Computed values

Q: What does TPSS give for MgZrIrRh (space group F-43m, #216) (in the MgTiIrRh lattice)?
A: The N(E) within ~0.2 eV of E_F is 0.199 states/eV per atom and the average electron speed at the Fermi level is 4.859 10⁵ m/s.

Experiment gives Ir (Fm-3m) a product of resistivity and mean free path of 3.8 10⁻¹⁶ Ω m² (film, 295 K, by Fuchs' model, Fuchs-Sondheimer fit of resistivity against thickness).
Task: estimate the DFT-LDA result for face-centered cubic Ir (biaxial ε_∥ = -1.6%, (111) plane).
Answer: N(E) within ~0.2 eV of E_F 0.900 states/eV per atom, average electron speed at the Fermi level 7.959 10⁵ m/s, unscreened plasma energy averaged over polarisation directions 10.89 eV, bare in-plane plasma frequency ω_p,ab 10.87 eV, unscreened plasma frequency along c 10.92 eV and ρ × λ (directional average) 3.638 10⁻¹⁶ Ω m²